First-principles data

At the HSEsol level, pyrochlore Y2Ti2O7 shows a shear modulus of a randomly oriented polycrystal of 118 GPa, an isotropic Young's modulus of 300 GPa, a Poisson's ratio (polycrystalline average) of 0.270, a c11 of 386 GPa, a c12 of 134 GPa and a c13 of 134 GPa. As measured, Y2Ti2O7 (Fd-3m) has a C11 of 329.5 GPa (single crystal, resonant ultrasound spectroscopy). According to vdW-DF2, HfB2O5 in P21/c has a shear modulus of a randomly oriented polycrystal of 129 GPa, an isotropic Young's modulus of 321 GPa, a Poisson's ratio (polycrystalline average) of 0.247, a c11 of 373 GPa, a c12 of 126 GPa and a c13 of 96.2 GPa. According to PBE+D3, Be3Al2Si6O18 in P6/mcc has a shear modulus of a randomly oriented polycrystal of 72.6 GPa, an isotropic Young's modulus of 191 GPa, a Poisson's ratio (polycrystalline average) of 0.316, a c11 of 291 GPa, a c12 of 125 GPa and a c13 of 116 GPa. Experimentally, Be3Al2Si6O18 (P6/mcc) has a shear modulus of 79.2 GPa (beryl, 298 K, Voigt-Reuss-Hill average), a Poisson's ratio of 0.309 (beryl, single crystal, 298 K, sample of density 2.698 g/cm3, Hill average from single-crystal elastic constants, ultrasonic pulse), a C11 of 304.2 GPa (beryl, single crystal, 298 K), a C12 of 128.9 GPa (hexagonal, single crystal, 298 K) and a C13 of 114.5 GPa (beryl, single crystal, 298 K). According to vdW-DF2, intermetallic YCu2 in No. 74 has a shear modulus of a randomly oriented polycrystal of 18.7 GPa, an isotropic Young's modulus of 51.6 GPa, a Poisson's ratio (polycrystalline average) of 0.379, a c11 of 107 GPa, a c12 of 48.1 GPa and a c13 of 78.2 GPa. At the optB88-vdW level, CsCl-type TlBr in No. 221 shows a shear modulus of a randomly oriented polycrystal of 10.5 GPa, an isotropic Young's modulus of 27.7 GPa, a Poisson's ratio (polycrystalline average) of 0.315, a c11 of 41.9 GPa, a c12 of 16.5 GPa and a c13 of 16.5 GPa. When TlBr (Pm-3m) is measured, the shear modulus is 8.7 GPa, the Young's modulus is 23 GPa, the Poisson's ratio is 0.324 (CsCl type, single crystal, 293 K, Hill average of single-crystal constants, ultrasonic pulse), the C11 is 37.6 GPa (cubic, single crystal, 298 K) and the C12 is 14.58 GPa (cubic, single crystal, 298 K). At the BLYP level, c-BN shows a shear modulus of a randomly oriented polycrystal of 374 GPa, an isotropic Young's modulus of 830 GPa, a Poisson's ratio (polycrystalline average) of 0.111, a c11 of 769 GPa, a c12 of 148 GPa and a c13 of 148 GPa. Experiment gives it a shear modulus of 405 GPa (cubic (c-BN)), a Young's modulus of 850 GPa (cubic, polycrystal, bulk, 100 nm indent depth, nanoindentation), a Poisson's ratio of 0.121 (cubic, 298 K, isotropic aggregate average from single-crystal elastic constants), a C11 of 820 GPa (cubic (c-BN)) and a C12 of 190 GPa. According to hybrid DFT (HSE06), AlB2-type TaB2 has a shear modulus of a randomly oriented polycrystal of 218 GPa, an isotropic Young's modulus of 535 GPa, a Poisson's ratio (polycrystalline average) of 0.226, a c11 of 646 GPa, a c12 of 147 GPa and a c13 of 216 GPa. Experimentally, TaB2 (P6/mmm) has a shear modulus of 228 GPa (powder) and a Young's modulus of 551 GPa (powder). At the DFT (LDA) level, LiAlSi2O6 in C2/c shows a shear modulus of a randomly oriented polycrystal of 81.8 GPa, an isotropic Young's modulus of 207 GPa, a Poisson's ratio (polycrystalline average) of 0.268, a c11 of 225 GPa, a c12 of 105 GPa and a c13 of 114 GPa. Experimentally, it has a shear modulus of 72 GPa (spodumene, single crystal, 298 K, isotropic aggregate value) and a Poisson's ratio of 0.26 (spodumene, isotropic Voigt-Reuss-Hill average from single-crystal elastic constants). Experimentally, LiAlSi2O6 (keatite type, P41212) has a Young's modulus of 118 GPa (ceramic). According to vdW-DF2, B1 NaI has a shear modulus of a randomly oriented polycrystal of 9.18 GPa, an isotropic Young's modulus of 23.2 GPa, a Poisson's ratio (polycrystalline average) of 0.265, a c11 of 31.7 GPa, a c12 of 8.8 GPa and a c13 of 8.8 GPa. In the lab, it shows a shear modulus of 8.56 GPa (rock salt, single crystal, 298 K, Hill average of single-crystal constants, ultrasonic pulse), a Young's modulus of 22 GPa, a Poisson's ratio of 0.28, a C11 of 29.3 GPa (single crystal) and a C12 of 9.15 GPa (NaCl type, single crystal, 298 K). At the DFT (r2SCAN) level, β-K2SO4 shows a shear modulus of a randomly oriented polycrystal of 18.5 GPa, an isotropic Young's modulus of 47.1 GPa, a c11 of 62.7 GPa, a c12 of 23.4 GPa and a c13 of 21.7 GPa. As measured, K2SO4 (Pnma) has a shear modulus of 17.4 GPa and a Young's modulus of 44.1 GPa. According to rVV10, rock-salt CaO has a shear modulus of a randomly oriented polycrystal of 78.6 GPa, an isotropic Young's modulus of 191 GPa, a Poisson's ratio (polycrystalline average) of 0.216, a c11 of 221 GPa, a c12 of 57.5 GPa and a c13 of 57.5 GPa. In the lab, it shows a shear modulus of 80.59 GPa (lime, 298 K), a Young's modulus of 181 GPa (polycrystal, 273 K), a Poisson's ratio of 0.22 (polycrystal, 273 K), a C11 of 224 GPa (cubic) and a C12 of 59 GPa (NaCl type, single crystal, 298 K, adiabatic). At the r2SCAN0 level, eulytite (Bi4Si3O12) shows a shear modulus of a randomly oriented polycrystal of 58.5 GPa, an isotropic Young's modulus of 135 GPa, a Poisson's ratio (polycrystalline average) of 0.153, a c11 of 146 GPa, a c12 of 24.2 GPa and a c13 of 24.2 GPa.